[PET-MAD-S 1.6 (machine-learned potential)] HfZr2TiN4 (P3m1), (11-20) surface, 7.7 Å film: γ_surf = 2.6 J/m2
[HSE03] La₈Ga₂Si (P-1), neutral point defect V_La (next to 1 Ga, 3 La and 2 Si), 33 atoms per supercell: density of states N(E) averaged over approximately E_F ± 0.4 eV = 0.884 states/eV per atom
[WC] gurimite (barium orthovanadate): calculated electronic band gap = 3.8 eV; vs expt.: band gap 3.8 eV (powder, diffuse reflectance)
[DFT-PBEsol] RbCl₂F (Cm): electron band mass = 1.11 m0
[TPSS] Nb2Pt2S7Br (Cm), close pair (remark: doubtful: it includes the strain energy of another functional's geometry): defect–defect interaction energy (negative if attractive) = 0.961 eV
[DFT-HSE06] HfTiNi2 (R-3m), (11-20) surface, 8.3 Å film: calculated electronic band gap = 0.0 eV
[HSEsol] Sc2VAlO6 (R3), Si substituting for Al, 1 in 4: cell spin magnetic moment = 9 μ_B
[HISS+SOC] Ag₂HfCl₆ (P-31m): calculated electronic band gap = 4.8 eV
[DFT-PBEsol] stetindite (cerium(IV) silicate), (110) surface plane, 9.9 Å slab: calculated electronic band gap = 1.6 eV
[DFT-r2SCAN] niobium oxide dibromide (P-1), two-dimensional (2D) nanosheet, 1-layer slab: calculated smallest valence-to-conduction band gap at the same k-point = 1.321 eV
[r2SCAN-L] Hf₄SiN₃ (P6₃/mmc) (remark: doubtful: the k-mesh, or the interpolation on it, may be too coarse): density of states N(E) averaged over approximately E_F ± 0.4 eV = 0.369 states/eV per atom
[DFT-r2SCAN] CaF2-type platinum dialuminide, point defect In_Pt, 1 of 16 replaced (remark: doubtful): substitution energy = 3.1 eV
[DFT-r2SCAN] Cd₂HgS₃ (Cm), neutral point defect V_Cd (site 2 of 4), 36-atom supercell, elemental reference states: E_form = 4.3 eV
[r2SCAN+rVV10] MnNi2S6 (C2/m), sheet, 1 layer: electron affinity = 5.5 eV
[DFT-PBEsol] W4Mo4Cr (Fmmm), (010) surface, 18.7 Å film: γ_surf = 3.6 J/m2
[DFT-r2SCAN] Sc₂SbS(11-20) (R3m), 3.7 Å slab: density of states N(E) averaged over approximately E_F ± 0.2 eV = 0.623 states/eV per atom